Relaxed structures from a DFT study of P on Hf's site in HfSiO4 (I41/amd)

They can include metastable forms and reference structures, such as a clean host or a free molecule. Learned potentials proposed many of the starting structures, and made any amorphous part.

A periodic cell (Hf15O64PSi16, charge -1), relaxed in r2SCAN with forces of up to 0.17 eV/Å left:
96
Lattice="6.5812 -6.5812 5.9708 6.5812 6.5812 5.9708 -6.5812 -6.5812 5.9708" pbc="T T T"
O -1.244 -1.585 2.663
O 1.199 -1.591 2.677
Si -0.03 -1.619 3.74
Hf 3.326 1.627 3.751
O 3.243 -2.863 4.131
O 3.285 -0.439 4.14
O -0.058 -2.849 4.801
O -0.064 -0.404 4.816
Hf 0.005 -4.937 5.23
Si 3.235 -1.654 5.238
O -4.497 -4.94 5.639
O -2.068 -4.947 5.647
O 2.093 -4.942 5.648
O 4.489 1.658 5.635
O 4.533 -4.915 5.658
O 2.065 1.631 5.656
O 1.95 -1.63 6.235
O 4.36 -1.7 6.355
Si -3.281 -4.949 6.724
Si 3.306 -4.941 6.731
P 6.96 -2.032 6.718
Hf -0.017 -1.651 6.726
Si 3.29 1.642 6.725
Hf 6.581 4.949 6.722
O 6.581 -6.09 7.114
O -0.013 -3.729 7.112
O 6.785 -3.687 7.107
O 6.632 0.574 7.093
O -0.001 -6.159 7.153
O 6.563 2.982 7.214
O -3.284 -6.162 7.802
O 3.304 -6.164 7.806
O -3.292 -3.734 7.809
O 3.274 -3.741 7.816
O 3.273 0.442 7.816
O 3.3 2.866 7.794
Hf -3.293 -8.235 8.222
Hf 3.273 -8.231 8.208
Si 0.001 -4.927 8.221
Si 6.621 -4.916 8.227
Hf 3.353 -1.654 8.165
Si 6.586 1.698 8.212
O -1.223 -8.292 8.634
O 1.208 -8.275 8.606
O 1.213 -1.659 8.606
O 7.797 -1.743 8.629
O -1.218 -1.662 8.651
O 5.238 -1.679 8.833
O -1.237 -4.887 9.264
O 1.235 -4.884 9.264
O 5.378 -4.865 9.26
O 7.819 -4.94 9.305
O 5.373 1.647 9.31
O 7.796 1.689 9.318
Si 0 -8.204 9.715
Hf 3.261 -4.911 9.707
Si 0.027 -1.677 9.71
Si 6.557 -1.649 9.703
Hf 3.307 1.609 9.698
Hf 9.854 1.659 9.713
O 3.291 -9.468 10.113
O 9.875 -2.861 10.134
O 9.866 -0.429 10.125
O 3.217 -7.027 10.161
O 3.235 -2.884 10.156
O 3.238 -0.413 10.155
O 0.03 -6.886 10.588
O 0.095 -9.441 10.795
O 0.012 -2.862 10.815
O 6.624 -2.857 10.814
O 0.014 -0.43 10.768
O 6.641 -0.426 10.787
Hf 0.015 -11.545 11.151
Si 3.268 -8.271 11.192
Hf 6.583 -4.921 11.21
Si 3.278 -1.65 11.2
Si 9.874 -1.643 11.21
Hf 0.003 -5.001 11.253
O 4.514 -4.953 11.613
O 2.092 -4.923 11.603
O 2.037 -8.434 12.311
O 4.44 -8.229 12.307
O 2.08 -1.636 12.309
O 4.51 -1.649 12.268
O 8.664 -1.646 12.289
O 11.092 -1.623 12.277
Si 3.292 -4.956 12.689
Hf 6.582 -1.647 12.695
O 6.554 -6.159 13.114
O 6.577 -3.731 13.101
O 3.266 -6.181 13.763
O 3.294 -3.743 13.773
Hf 3.313 -8.248 14.242
Si 6.575 -4.941 14.18
O 5.363 -4.931 15.266
O 7.792 -4.942 15.257

A periodic cell (Hf15O64PSi16, atomic moments summing to 0.8 μB), relaxed in r2SCAN with forces of up to 0.21 eV/Å left:
96
Lattice="6.5812 -6.5812 5.9708 6.5812 6.5812 5.9708 -6.5812 -6.5812 5.9708" pbc="T T T"
O -1.238 -1.595 2.659
O 1.205 -1.601 2.674
Si -0.022 -1.627 3.739
Hf 3.324 1.623 3.747
O 3.259 -2.862 4.142
O 3.305 -0.438 4.145
O -0.048 -2.854 4.804
O -0.054 -0.411 4.819
Hf 0.002 -4.941 5.218
Si 3.282 -1.651 5.247
O -2.073 -4.954 5.644
O 2.093 -4.945 5.641
O 4.485 1.672 5.631
O -4.517 -4.922 5.655
O 4.536 -4.915 5.658
O 2.063 1.633 5.651
O 1.993 -1.628 6.248
O 4.421 -1.694 6.363
Si -3.284 -4.946 6.725
Si 3.303 -4.942 6.73
P 7.065 -2.134 6.722
Hf 0.006 -1.653 6.712
Si 3.285 1.646 6.724
Hf 6.587 4.925 6.737
O 6.575 -6.079 7.102
O -0.012 -3.728 7.103
O 6.751 -3.66 7.126
O 6.625 0.512 7.086
O -0.003 -6.167 7.151
O 6.561 2.94 7.202
O -3.276 -6.158 7.806
O 3.299 -6.165 7.805
O -3.309 -3.714 7.795
O 3.272 -3.738 7.812
O 3.261 0.446 7.817
O 3.299 2.868 7.798
Hf -3.29 -8.233 8.229
Hf 3.276 -8.23 8.214
Si -0.003 -4.925 8.215
Si 6.612 -4.942 8.244
Hf 3.329 -1.652 8.166
Si 6.583 1.651 8.202
O 7.675 -1.784 8.449
O 1.212 -8.3 8.639
O 1.205 -1.663 8.596
O -1.213 -8.325 8.671
O -1.217 -1.665 8.656
O 5.194 -1.678 8.839
O -1.242 -4.862 9.259
O 1.231 -4.87 9.26
O 5.37 -4.869 9.261
O 7.822 -4.944 9.296
O 5.37 1.627 9.304
O 7.795 1.673 9.307
Si 0.01 -8.167 9.741
Hf 3.252 -4.901 9.712
Si 0.033 -1.682 9.71
Si 6.519 -1.659 9.678
Hf 3.309 1.609 9.702
Hf 9.842 1.671 9.709
O 3.295 -9.471 10.124
O 9.833 -2.847 10.118
O 9.84 -0.436 10.113
O 3.22 -7.018 10.159
O 3.222 -2.88 10.159
O 3.214 -0.406 10.162
O 0.028 -6.842 10.582
O 6.676 -0.436 10.75
O 0.014 -2.854 10.823
O 6.652 -2.861 10.781
O 0.016 -0.432 10.764
O 0.135 -9.322 10.972
Hf 0.009 -11.584 11.144
Si 3.294 -8.261 11.175
Hf 6.58 -4.924 11.208
Si 3.277 -1.646 11.205
Si 9.861 -1.641 11.214
Hf 0.003 -4.977 11.255
O 2.089 -4.921 11.608
O 4.517 -4.948 11.616
O 2.011 -8.401 12.293
O 4.43 -8.225 12.318
O 2.08 -1.636 12.316
O 4.519 -1.646 12.269
O 8.662 -1.644 12.305
O 11.092 -1.625 12.266
Si 3.293 -4.953 12.69
Hf 6.585 -1.652 12.695
O 6.558 -6.159 13.126
O 6.577 -3.728 13.087
O 3.266 -6.186 13.761
O 3.296 -3.741 13.779
Hf 3.352 -8.239 14.245
Si 6.574 -4.928 14.178
O 5.368 -4.907 15.279
O 7.78 -4.9 15.273
